LaYAl2O6 (R32, #155) by GW (G0W0 from PBEsol) → theoretical minimum direct band gap 6.966 eV
B2NSb (P3m1, #156), (0001) plane strained biaxially by +1% by r2SCAN → atomic volume 12.3 Å3/atom
MgHfBi2 (R-3m) by PET-OMAD-S (machine-learned potential) (remark: without LO-TO splitting) → highest-frequency Γ mode without LO–TO splitting 175 1/cm
Sc3AlO6 (R3, #146) by SevenNet-l3i5 (machine-learned potential) → heat of formation -3.35 eV atom⁻¹
InGa2AlO6 (Cm), at 12 GPa by PW91 → harmonic mean of the directional hole effective masses 3.143 mₑ
In2GaP3 (Imm2, #44) by GW (G0W0 from PBE) → theoretical minimum direct band gap 1.544 eV
MnTe (manganese monotelluride) (P6_3/mmc, #194), (0001)-plane biaxial strain: +2.4%, cell clamped out of plane by LDA → net magnetic moment μ 0.97 μ_B/atom
ordered Si0.25Ge1.75Mo (Pm, #6) by PET-OMAD-S (machine-learned potential) → heat of formation -0.29 eV atom⁻¹
Al7P2As5 (R3m, #160) by PBEsol → electron band mass 0.31 mₑ
CdTeMoO6, 2D form, uniaxially strained in-plane by +3%, normal to a shortest lattice vector by r2SCAN → E_strained − E_unstrained 1.226 meV atom⁻¹, 2D uniaxial stress σ (positive in tension) 1.450 N/m
VF2 (vanadium difluoride) (P4_2/mnm, #136) by PBEsol → lattice parameter along the a axis 4.733 Å, c 3.249 Å, mass per unit volume 4.059 g cm⁻³, mean nearest-neighbor separation 2.055 Å, smallest first-neighbour distance of vanadium 2.055 Å, longest V–neighbour distance in the first coordination sphere 2.075 Å; vs experimental value: a = 4.804, c = 3.237 Å (rutile), density 3960 kg/m³ (tetragonal)
NiFe (P4mm) by EAM (force field) → atomic volume 10.5 Å3/atom; vs experimental value: NiFe (P4/mmm): volume 11.49 Å³/atom (diffraction)
wurtzite CdSe (P63mc), -1% uniaxial strain along [0001] by PBEsol+D3(BJ) → atomic volume 27.0 Å3/atom; vs experimental value: unstrained CdSe (P63mc): volume 28.05 Å³/atom (diffraction)
ZrWO5 (I4mm, #107) by PBE (remark: doubtful) → electron band mass 0.44 mₑ
wurtzite BeO (P63mc), +0.8% uniaxial strain along [0001] by LDA → theoretical minimum direct band gap 7.507 eV; vs experimental value: unstrained BeO (P63mc): band gap 10.4 eV
ordered KCl0.5Br0.5 (C2/m, #12) by optB88-vdW → harmonic mean of the directional hole effective masses 1.614 mₑ
K3NaCu4Mo4N8 (I-4m2, #119), under 6 GPa pressure by PET-OMAD-S (machine-learned potential) → atomic volume 14.7 Å3/atom
LaZn2 (P6/mmm, #191), under +2.25% shear between [1-100] and [0001] by PBE+D3 → near-Fermi-level density of states (DOS, window half-width ≈ 0.2 eV) 0.841 states/eV per atom, avg. Fermi velocity vF 3.976 10⁵ m/s, E_strained − E_unstrained 0.667 meV atom⁻¹, τ_shear 0.448 GPa
MoReSe4, sheet, on the lattice of MoReS4 by rSCAN → near-Fermi-level density of states (DOS, window half-width ≈ 0.2 eV) 0.353 states/eV per atom
Cu2NF (P-4m2, #115), under 15 GPa pressure by PBEsol → atomic volume 10.2 Å3/atom
CoAgNi (P3m1, #156), uniaxial [0001] strain of -1.5% by EAM (force field) → atomic volume 13.3 Å3/atom
AlB7P8 (P-6m2, #187), under 1.5 GPa pressure by PBE+D3(BJ) → relative change in volume ΔV/V0 -4.263 %
TaVO5 (Pm, #6) by HSE06 → theoretical minimum direct band gap 2.504 eV
BaN2 (C2/c), -3.6% uniaxial strain along [100] by PBE+D4 → near-Fermi-level density of states (DOS, window half-width ≈ 0.2 eV) 0.503 states/eV per atom
MgAgAs-type ScAuSn by r2SCAN → atomic volume 22.6 Å3/atom; vs experimental value: volume 22.04 Å³/atom (diffraction)
L21 MnPd2Al by PBEsol → near-Fermi-level density of states (DOS, window half-width ≈ 0.2 eV) 0.471 states/eV per atom, avg. Fermi velocity vF 6.451 10⁵ m/s, electron spin polarization in an energy window around EF -19.70 %, largest local spin magnetic moment μ_spin 3.718 Bohr magnetons; vs experimental value: MnPd2Al (phase not stated): ordered moment 4.4 μB (for Mn, disordered, neutron diffraction)
Sc3TiN4 (Pm-3m, #221), uniaxial [111] strain of +2% by SevenNet-0 (machine-learned potential) → E_strained − E_unstrained 3.390 meV atom⁻¹, uniaxial stress (tension positive) 5.107 GPa
La2Lu2N3F3 (Pm, #6) by SevenNet-l3i5+D3(BJ) (machine-learned potential) (remark: without LO-TO splitting) → highest-frequency Γ mode without LO–TO splitting 619 1/cm
MoRu (P4/mmm, #123) by PET-OMat-S (machine-learned potential) (remark: without LO-TO splitting) → highest-frequency Γ mode without LO–TO splitting 199 1/cm
TaNO (C2/m, #12) by PBEsol → atomic volume 13.4 Å3/atom; vs experimental value: volume 13.51 Å³/atom (diffraction)
ordered CdS0.5Se0.5 (P3m1, #156), (0001) plane strained biaxially by -1% by optB88-vdW → theoretical energy gap 0.49 eV
Sn3GeO4 (Cm) by MACE-MPA-0 (machine-learned potential) (remark: doubtful: it includes the strain energy of another functional's geometry) → heat of formation -1.24 eV atom⁻¹